DFT results

Within DFT-r2SCAN, Ag3 Se4 Ta1 [No. 215] is found to have a calculated density of 5.632 g/cm^3, an average nearest-neighbour interatomic distance of 2.528 Å, an a of 6.231 Å and a ⟨dNN⟩ (Ta site, 4-fold coordination) of 2.467 Å. Within SCAN, Mg3Zn2 [P-3m1] is found to have an atomic volume of 19.5 A^3/atom. Within DFT-HSE06, Ca1 Sn2 Te3 [No. 164] is found to have a theoretical energy band gap of 0.96 eV. Cd1 Mg7 O8 [No. 65] (on the lattice of Mg7ZnO8) was studied in DFT-HSE06, where its theoretical energy band gap equals 4.62 eV. Hg1 Pb1 S3 Te2 Zn3 [No. 8] was studied in DFT-HSE06, where its calculated density equals 5.913 g/cm^3, its average nearest-neighbour interatomic distance equals 2.492 Å, its a equals 13.47 Å, its b equals 4.218 Å, its c-axis length equals 10.68 Å and its ∠(a, c) of the conventional cell equals 117.8 degrees. Al1 In2 N5 Y2 [No. 166] was studied in PET-OMat-S (machine-learned potential), where its compression modulus equals 162 GPa. LaCuSnS3 [P21/m] (+2% biaxial strain in the (001) plane, other dimensions held) was studied in DFT-HSE06, where its theoretical energy band gap equals 2.01 eV. Within DFT-PBEsol, Ag1 Al1 Sc1 Zn1 [No. 216] (remark: without LO-TO splitting) is found to have a highest Γ-point phonon frequency of 241 cm⁻¹. Br1 Cl2 Ga1 [No. 12] was studied in sX-LDA, where its theoretical minimum vertical band gap equals 4.574 eV. Au4 Li3 Zn1 [No. 123] was studied in DFT (LDA), where its theoretical energy band gap equals 0.00 eV. Zn4SSe2Te [I-42m] (-2% uniaxial strain along [001]) was studied in BEEF-vdW, where its atomic volume equals 24.4 A^3/atom. Within r²SCAN+rVV10, ferroelectric LiNbO3 (-1% biaxial strain in the (0001) plane) is found to have an atomic volume of 10.3 A^3/atom. In experiments on unstrained LiNbO3 (R3c), the volume is 10.63 Å³/atom (293 K, diffraction). Within BEEF-vdW, Ni1 P2 Pd1 Ru2 [No. 115] (remark: doubtful) is found to have a density of states within about 0.4 eV of the Fermi energy of 0.560 states/eV per atom. Within DFT-r2SCAN, NbPtIn [F-43m] is found to have an atomic volume of 20.2 A^3/atom. Within HISS, As2 In5 Sb3 [No. 44] (-4.5% biaxial strain in the (001) plane) is found to have an atomic volume of 30.1 A^3/atom. Hf1 Mo1 O6 Ta2 [No. 146] was studied in DFT-r2SCAN (remark: doubtful: two programs disagree under PBEsol), where its density of states within about 0.2 eV of the Fermi energy equals 0.120 states/eV per atom and its maximum site-projected spin moment equals 0.702 Bohr magnetons. Within rVV10, Sn2Pb2S2TeSe [Pm] (remark: without LO-TO splitting) is found to have a highest Γ-point phonon frequency of 241 cm⁻¹. Ga2InSbTe6 [Cm] was studied in SevenNet-0 (machine-learned potential) (remark: doubtful: it includes the strain energy of another functional's geometry), where its enthalpy of formation equals -0.24 eV/atom. Within vdW-DF, Au2 Hg1 Pb1 Te4 [No. 121] is found to have an atomic volume of 37.3 A^3/atom. Cl3 Cs1 Pb1 [No. 221] (on the lattice of CsYbCl3) was studied in SevenNet-0 (machine-learned potential) (remark: without LO-TO splitting), where its highest Γ-point phonon frequency equals 216 cm⁻¹. Within DFT-PBEsol, AgTeS [P1] is found to have a theoretical energy band gap of 0.41 eV. As1 P3 Te6 [No. 8] was studied in rVV10, where its compression modulus equals 28 GPa. Bi1 In2 Ni3 [No. 191] was studied in DFT-r2SCAN, where its calculated density equals 9.650 g/cm^3, its average nearest-neighbour interatomic distance equals 2.653 Å, its a equals 5.300 Å, its c-axis length equals 4.348 Å and its ⟨dNN⟩ (Bi site, 6-fold coordination) equals 2.650 Å. AlGa3S6 [P1] was studied in PET-OMat-S+D3(BJ) (machine-learned potential), where its atomic volume equals 21.3 A^3/atom.